DFT results

Within TASK, ordered In₀.₅Ga₀.₅YN₂ (R3m) (+2.4% uniaxial strain along [11-20]) is found to have a calculated electronic band gap of 1.59 eV.
Within BLYP, BaLa₂Pt (R3m) (on the lattice of BaLa2Co) is found to have a calculated electronic band gap of 0.00 eV.
Within TM, Au5Cd (P-62m) is found to have a calculated electronic band gap of 0.00 eV.
Within PBEsol+DMFT, TiRu2Si (Fm-3m) is found to have a calculated electronic band gap of 0.00 eV. Experimentally, it has a band gap of 0.24 eV (polycrystal).
4H-Ag (+1.2% uniaxial strain along [11-20]) was studied in r2SCAN+D3(BJ), where its calculated electronic band gap equals 0.00 eV. In the lab, unstrained Ag (Fm-3m) shows a band gap of 0 eV (a metal, no gap).
Within HSE06, CaRuSn (P4/nmm) is found to have a calculated electronic band gap of 0.00 eV.
Within PBE0, HfPtSi (F-43m) (-1% uniaxial strain along [001]) is found to have a calculated electronic band gap of 2.46 eV.
Within HSE06, CuPt-ordered Ga₀.₅Al₀.₅As (+1.5% biaxial strain in the (0001) plane, other dimensions held) is found to have a calculated electronic band gap of 1.43 eV.
Within GLLB-SC, CdSiN₂ (I-42d) (-2.25% biaxial strain in the (001) plane) is found to have a calculated electronic band gap of 3.05 eV.
Li₂ZnGeS₄ (I-42m) (on the lattice of Li2ZnGeSe4) was studied in r2SCAN, where its calculated electronic band gap equals 2.03 eV. In experiments on unstrained Li2ZnGeS4 (α, orthorhombic), the band gap is 4.07 eV.
Hf8Rh2AgAu (I4/mmm) (-2% biaxial strain in the (110) plane) was studied in PBEsol, where its calculated electronic band gap equals 0.00 eV.
Within r2SCAN, CaYAgSSe₂ (Cmcm) is found to have a calculated electronic band gap of 1.77 eV.
Within LDA, CaNi2SiAs (I4mm) is found to have a calculated electronic band gap of 0.00 eV.
Within HSE06, L21 TaCo₂Ga (-1.2% biaxial strain in the (001) plane) is found to have a calculated electronic band gap of 0.00 eV.
Within HSE06, AgNiIn₂Bi₂ (F222) is found to have a calculated electronic band gap of 0.00 eV.
Within LC-ωPBE, MgPb₂SnSe₂S₂ (P2/m) is found to have a calculated electronic band gap of 3.78 eV.
CaAuCu₄ (F-43m) was studied in MS2, where its calculated electronic band gap equals 0.00 eV.
GaAlN2 (P4/nmm) was studied in SCAN0, where its calculated electronic band gap equals 4.51 eV.
ordered In₀.₇₅Ga₀.₂₅Se (R3m) (+3% biaxial strain in the (0001) plane, other dimensions held) was studied in GW (G₀W₀@r2SCAN), where its calculated electronic band gap equals 0.75 eV.
Within N12-SX, La₂InSi (Fm-3m) (on the lattice of La2InGa) is found to have a calculated electronic band gap of 0.00 eV.
KCd₂InSe₄ (I-42m) was studied in r2SCAN, where its calculated electronic band gap equals 1.07 eV.
spinel Sc₂CdSe₄ was studied in DSH, where its calculated electronic band gap equals 1.80 eV.
BaFe₂C₂ (I4/mmm) was studied in HSE06, where its calculated electronic band gap equals 0.00 eV.
Within PBEsol, Sr₂LuBiO₆ (C2/m) is found to have a calculated electronic band gap of 1.84 eV.